First-principles data

Calculations on In2Al5P3Sb4 (R3m, #160) with r2SCAN meta-GGA yield a mean atomic volume of 27 A^3/atom.

With DFT (PBEsol), we obtain for PdNi7Si8 (Cm, #8) (+2% biaxial strain in the (010) plane) a mean atomic volume of 12 A^3/atom.

Calculations on SrSnO3 (Imma) (at 7.5 GPa) with r2SCAN meta-GGA yield a mean atomic volume of 13 A^3/atom. Measurements on SrSnO3 (Pnma) at ambient pressure find a volume of 13.07 Å³/atom (diffraction).

Calculations on Co2Al2Pb (P-3m1, #164) with DFT (PBEsol) yield a calculated band gap of 0.0 eV.

With r2SCAN meta-GGA, we obtain for MgTiF6 (P-31c) a ΔEf of -3.8 eV per atom.

With r2SCAN meta-GGA, we obtain for RbBe4As2P (C2/m, #12) a directionally averaged hole effective mass (harmonic mean) of 0.345 m0.

Calculations on Sr2Se3 (P-1) with r²SCANh yield a calculated min. direct gap of 1.931 eV.

Calculations on Y2Ag5Si2 (P4/mmm) with r²SCAN+rVV10 yield a density of electronic states g(E) within roughly 0.2 eV on either side of the Fermi level of 0.470 states/eV per atom.

Calculations on ZnSnCl6 (R-3, #148) (+3% biaxial strain in the (0001) plane, other dimensions held) with WC yield a calculated min. direct gap of 1.692 eV.

Calculations on GeO2 (C2/m, #12) with HSE06 hybrid DFT yield a calculated band gap of 5.6 eV. In experiments on GeO2 (rutile, P42/mnm), the band gap is 4.6 eV (single crystal, spectroscopic ellipsometry).

Calculations on PdTe2Br6 (P-1, #2) with MS-B86bl yield a conduction-band effective mass of 0.85 m0.

With PBEsol+DMFT, we obtain for CrFe5Zn2 (I4/mmm, #139) a calculated band gap of 0.0 eV.

With PET-OMat-S (machine-learned potential), we obtain for Pb2SnZnTe4 (P4/mmm, #123) (at 6 GPa) a mean atomic volume of 29 A^3/atom.

Calculations on La3Mn2N3P2 (I4/mmm, #139) with DFT (PBEsol) yield an elastic constant C13 of 103.1 GPa, an elastic constant C33 of 291.5 GPa, an elastic constant C44 of 78.38 GPa, a largest local spin magnetic moment μ_spin of 1.402 μ_B, an isotropic Poisson ratio (VRH) of 0.285 and a longitudinal sound velocity vl (polycrystalline) of 6.277 km/s.

Calculations on ZrP2O6F2 (P-3m1, #164) with DD-RSH-CAM yield a calculated min. direct gap of 8.634 eV.

Calculations on Nb3MoAl4 (P-1, #2) with DFT (PBEsol) yield a ΔEf of -0.2 eV per atom.

Calculations on Li3NbO4 (I4/mmm) with vdW-DF2 yield a ΔEf of -2.7 eV per atom.

With HSE06 hybrid DFT, we obtain for Pb3SnS4 (C2/c, #15) an a-axis length of 14.53 Å, a lattice parameter b of 8.387 Å, a c lattice constant of 7.261 Å, a density ρ of 6.917 g/cc, an avg. NN distance rNN of 2.933 Å and an interaxial angle β in the conventional cell of 109.5 degrees.

Calculations on Ni3Ge (P63/mmc, #194) with r2SCAN meta-GGA yield a calculated band gap of 0.0 eV.

With r2SCAN meta-GGA, we obtain for La2TiGeO7 (Cmc21) (+4.5% shear strain between [001] and [100]) (remark: doubtful) a conduction-band effective mass of 2.51 m0.

Calculations on C6H2B2Cl2O4 (P-1, #2) (at 6 GPa) with rVV10 (remark: doubtful) yield a directionally averaged hole effective mass (harmonic mean) of 1.156 m0.

With DD-RSH-CAM, we obtain for C20H14N2O8 (P-1, #2) (at 4 GPa) a calculated min. direct gap of 3.762 eV.

With r2SCAN meta-GGA, we obtain for In4NAs3 (P3m1, #156) a density of electronic states g(E) within roughly 0.2 eV on either side of the Fermi level of 0.076 states/eV per atom.

With r2SCAN meta-GGA, we obtain for TaMnNi6 (P4/mmm, #123) a mean atomic volume of 12 A^3/atom.

With DFT-LDA, we obtain for PbSn2HgSe4 (Imma) (Imma order with 62% unlike pairs) (remark: doubtful) a density of electronic states g(E) within roughly 0.4 eV on either side of the Fermi level of 0.284 states/eV per atom.

With HSE03, we obtain for α-CaF2 (+3% biaxial strain in the (110) plane, other dimensions held) a calculated min. direct gap of 8.910 eV and a directionally averaged hole effective mass (harmonic mean) of 2.061 m0. When unstrained CaF2 (Fm-3m) is measured, the smallest direct gap is 12.1 eV (far-UV reflectance).

With rev-vdW-DF2, we obtain for Mo2VPtSe8 (P2/m, #10) (at 2 GPa) (remark: doubtful: the average over energy may be far from the value at the Fermi level itself, and can even change the other way) a density of electronic states g(E) within roughly 0.4 eV on either side of the Fermi level of 0.690 states/eV per atom.

With rVV10, we obtain for C7H7NO2S4 (P21/c, #14) a calculated min. direct gap of 1.340 eV.

With DFT (PBEsol), we obtain for Y2Zn2Cu (C2/m, #12) a density of electronic states g(E) within roughly 0.2 eV on either side of the Fermi level of 0.773 states/eV per atom, a Voigt–Reuss–Hill shear modulus of 25.13 GPa, a VRH-averaged elastic modulus E of 67.83 GPa, an isotropic Poisson ratio (VRH) of 0.349, a longitudinal sound velocity vl (polycrystalline) of 4.182 km/s and a transverse acoustic velocity vT in polycrystalline form of 2.011 km/s.

With MACE-MPA-0 (machine-learned potential), we obtain for NaPbLaBr6 (P3, #143) an elastic constant C44 of 17.85 GPa, an isotropic Poisson ratio (VRH) of 0.306, a longitudinal sound velocity vl (polycrystalline) of 2.937 km/s, a transverse acoustic velocity vT in polycrystalline form of 1.552 km/s and a θD^el of 166.8 K.

Calculations on Cd2Mg5S4Se3 (R3m) with PET-MAD-S 1.6+D3(BJ) (machine-learned potential) yield a bulk modulus K of 55 GPa.

With DFT-LDA, we obtain for Co2WAl2 (I4/mmm, #139) a magnetic moment of 0.2 μB/atom.